Calculated properties

bytízite (Cu3SbSe3) | PBE | cell volume per atom 21.3 Å³ per atom; vs experiment: volume = 20.70 Å³/atom (diffraction)
SbTeI (space group C2/m, monoclinic) | B3LYP (remark: it relaxed far from the starting structure) | a 20.536 Å | b-axis length 4.410 Å | lattice parameter c 12.503 Å | β angle 141.58 °; vs experiment: a = 13.698, b = 4.229, c = 9.191 Å (monoclinic, single crystal, single-crystal XRD, on the paper's own axes)
Sr(NO3)2 (space group Pa-3) | rev-vdW-DF2 | G_iso 13.4 GPa | isotropic modulus of elasticity E 35.8 GPa | isotropic Poisson ratio ν 0.333 | elastic stiffness coefficient c11 46.2 GPa | elastic stiffness coefficient c12 30.3 GPa | elastic stiffness coefficient c13 30.3 GPa; vs experiment: shear modulus = 11.5 GPa (293 K, Hill average of single-crystal elastic constants), Young's modulus = 36 GPa (298 K, Hill average of single-crystal elastic constants), Poisson's ratio = 0.347 (293 K, Hill average of single-crystal elastic constants), C11 = 42.55 GPa (293 K, ultrasonic), C12 = 29.2 GPa (at 293 K)
bcc Fe (space group Im-3m, cubic) | RPBE | K_0 171 GPa; vs experiment: bulk modulus = 168 GPa (bcc)
h-YInO3 | r2SCAN0 | a 6.250 Å | lattice parameter c 12.210 Å; vs experiment: a = 6.273, c = 12.256 Å (powder X-ray diffraction)
PbVO2(SeO3)F (space group Pbca, orthorhombic) | PBEsol | formation energy per atom -1.75 eV per atom
MnBr2 (space group P-3m1, trigonal) | rev-vdW-DF2 (remark: in its own antiferromagnetic order) | magnetic moment per atom 0.00 μB per atom
Ni3Sn4 (space group C2/m, monoclinic) | r2SCANh | formation energy per atom -0.19 eV per atom; vs experiment: formation enthalpy = -168 kJ/mol (298 K)